Calculated properties

## LiAgO2 [Cm]
r²SCAN+rVV10 results
volume: 11.8 Å³ per atom

## RbAlMo2O8 [P-3]
r2SCAN meta-GGA results
volume: 16.5 Å³ per atom

## AgTaS3 [C2/m]
r2SCAN meta-GGA results
volume: 19.9 Å³ per atom
experimental value: AgTaS3 (Cmc21): volume = 18.39 Å³/atom (diffraction)

## CeFe2Si2 [I4/mmm]
r2SCAN meta-GGA results
volume: 16.1 Å³ per atom

## hexagonal Ge2Sb2Te5 [P-3m1]
GGA-PBE results
volume: 31.2 Å³ per atom

## Ag2Cu7O8 [P2/m]
r2SCAN meta-GGA results
volume: 12.9 Å³ per atom

## Rb2MgPdF6 [I4/mmm]
r²SCAN+rVV10 results
volume: 15.1 Å³ per atom

## Ac2MnO4 [I4/mmm]
r²SCAN+rVV10 results
volume: 16.1 Å³ per atom